We ran DFT-r2SCAN on monoclinic Ag2CdS4Si (space group Pc) and found that its incompressibility is 60 GPa.
When tetragonal GeO8Zr3 (space group I-42m) is calculated with r2SCANh, of the electrons alone, at long wavelengths, the Δn is 0.078 and the refractive index is 2.134.
When tetragonal Mo2O6Ta (space group P4_2/mnm) is calculated with HSE06, on the structure from r2SCAN, of the electrons alone, at long wavelengths, the HSE06 birefringence is 0.301 and the refractive index from the HSE06 hybrid functional is 2.968.
When tetragonal HfO4Sr2 (space group P4_2/ncm) is calculated with r2SCAN0, the average volume per atom is 15.1 Å³/atom.
We ran the Boltzmann equation for a metal (r2SCAN, scaled by Ziman's formula, with PBEsol's spin-orbit correction) on FeB-type hafnium monosilicide and found that its resistivity due to phonon scattering at 77 K, calculated with Ziman's formula is 3.19 uOhm cm.
We ran DFT-r2SCAN on the (112) surface of CuAl2-type NiTa2 (spin-restricted) and found that its surface energy σ is 2.91 J m⁻².
When the (0001) surface of hexagonal ditungsten nitride (W2N) (space group P6_3/mmc) is calculated with DFT-r2SCAN, the surface energy σ is 2.47 J m⁻².
When tetragonal tin diselenide (SnSe2) (space group I-42d) is calculated with DFT-r2SCAN, the ρ is 4.71 g/cc, the energy relative to the most stable decomposition products is 40 meV atom⁻¹ and the crystal binding energy relative to isolated atoms is 3.16 eV per atom. In experiments on SnSe2 (P-3m1), the cohesive energy is 3.03 eV per atom (heats of formation). In experiments on SnSe2 (trigonal, P-3m1), the density is 6.01 g/cm³.
We ran Boltzmann equation in r2SCAN on antiperovskite Er3TlC (space group Pm-3m) (remark: without scattering by electrons; metallic, and in good metals electrons carry most of the heat; the lattice part leaves out scattering by electrons, so may be too high) and found that its ratio of maximum to minimum directional lattice thermal conductivity at 300 K from the Boltzmann transport equation with the r2SCAN functional is 1.00, its lattice thermal conductivity along the least conductive direction at 300 K (BTE, r2SCAN) is 5.26 W/m·K and its average lattice thermal conductivity at 300 K (r2SCAN) is 5.26 W/m·K.
When monoclinic BiSb3Te6 (space group Pm) is calculated with Boltzmann equation in r2SCAN+rVV10, the coherence fraction κC/(κP + κC) at 300 K from r2SCAN BTE calculations is 13.09 %, the ratio of maximum to minimum directional lattice thermal conductivity at 300 K from the Boltzmann transport equation with the r2SCAN functional is 3.69, the lattice thermal conductivity along the least conductive direction at 300 K (BTE, r2SCAN) is 0.49 W/m·K, the mean phonon Γ/ω at 300 K (r2SCAN BTE) is 3.17 % and the Tr(κL)/3 at 300 K from DFT (r2SCAN) and the Boltzmann transport equation is 1.30 W/m·K. Measurements on Bi0.5Sb1.5Te3 (alloy, R-3m) find a thermal conductivity of 0.9 W/(m K) (298 K, lattice part, p-type, excess Te).
When hexagonal CNb3 (space group P6_322) is calculated with G0W0 from r2SCAN, the inelastic lifetime τ of 2 eV electrons in the G0W0 approximation is 5.8 fs, the G0W0 electron inelastic mean free path at 2 eV is 2.0 nm, the G0W0 electron inelastic mean free path at 5 eV is 0.5 nm, the hot-hole lifetime at 2 eV (G0W0) is 4.6 fs and the hole IMFP at 2 eV (G0W0) is 0.9 nm.
When monoclinic FeLaO6SnSr (space group Pc) is calculated with r2SCAN+U, the incompressibility is 168 GPa.
When the (102) surface of orthorhombic AlPSZn (space group Pmm2) is calculated with r2SCAN+rVV10 (remark: may be polar), the surface energy σ is 1.08 J m⁻².
We ran DFT-r2SCAN on the (331) surface of LiBeAs (space group F-43m) and found that its surface energy σ is 0.55 J m⁻².
When orthorhombic BaCdGa4O8 (space group Imm2) is calculated with HSEsol, the ΔEf is -2.07 eV per atom.
When rhombohedral KNdTe2 (space group R-3m) is calculated with r2SCAN+rVV10, the modulus of elasticity in shear is 19 GPa and the elastic modulus is 47 GPa.
When monoclinic ordered Ga0.25Al0.75N (space group Pm) is calculated with r2SCAN with independent particles and HSE06's gap, the Abbe number Vd is 40.2, the polarization anisotropy of the absorption onset is 0.09 eV, the electronic contribution to the relative permittivity at the independent-particle level is 4.19, the theoretical maximum solar cell efficiency for a film 500 nm thick is 0.0 % and the α(589 nm) is 0.00 per μm.
When monoclinic cadmium tetraphosphide (CdP4) (space group P2_1/c) is calculated with DFT-HSE06, the computed smallest direct gap is 1.12 eV. Experimentally, it has a band gap of 0.91 eV.
We ran DFT-r2SCAN on the (107) surface of orthorhombic Ag4Ga4Sr3 (space group Immm) and found that its surface energy σ is 0.73 J m⁻².
We ran r2SCAN+U on tetragonal MnS4Zn3 (space group I-42m) and found that its magnetic moment per atom is 0.00 μB per atom.
We ran DFT-r2SCAN on cubic Cd6O8Pd (space group Fm-3m) and found that its magnetic moment per atom is 0.00 μB per atom.
We ran DFT-r2SCAN on RuSbO4 (space group I41md) and found that its magnetic moment per atom is 0.00 μB per atom.
We ran phonons alone in r2SCAN, at 300 K on Mg3TiNi2 (space group Fd-3m) and found that its electron λ_mfp (300 K, r2SCAN) is 7.9 nm.
We ran HSE06, on the structure from r2SCAN+rVV10, of the electrons alone, at long wavelengths on orthorhombic magnesium metaborate (MgB2O4) (space group Pbcn) and found that its HSE06 birefringence is 0.099 and its refractive index from the HSE06 hybrid functional is 1.620. Measurements on MgB2O4 (phase not stated) find a refractive index of 1.66 (at 589 nm, greatest principal value).
We ran DFT-HSE06 on cubic Ca6HfO8 (space group Fm-3m) (temperature: 300) and found that its lattice part of the thermal conductivity parallel to c at 300 K (Boltzmann transport theory, HSE06 hybrid DFT) is 6.86 W/m·K.
We ran DFT-r2SCAN on the (111) surface of orthorhombic zinc fluoride (ZnF2) (space group Pbcn) and found that its surface energy σ is 0.63 J m⁻².
We ran DFT-r2SCAN on monoclinic CdCu2Se2SiTe2 (space group C2) and found that its ΔEf is -0.34 eV per atom.
We ran r2SCAN+rVV10 on rhombohedral Gd2I2Sn (space group R-3m) and found that its average volume per atom is 35.8 Å³/atom.
When monoclinic Ca3Li2P4Zn2 (space group C2/m) is calculated with r2SCAN+rVV10, the magnetic moment per atom is 0.00 μB per atom.
When trigonal AsSc4Te3 (space group P-3m1) (spin-orbit: if heavy) is calculated with the bands' velocities (r2SCAN, with PBEsol's spin-orbit correction), the Drude plasma frequency calculated with r2SCAN is 2.72 eV.
When the (010) surface of orthorhombic ordered In0.25Ga0.75N (space group Pmn2_1) is calculated with DFT-r2SCAN, the valence band maximum below the vacuum level is 5.42 eV.
We ran DFT-HSE06 on tetragonal CdMg2Te5Zn2 (space group I-4m2) and found that its average volume per atom is 32.1 Å³/atom.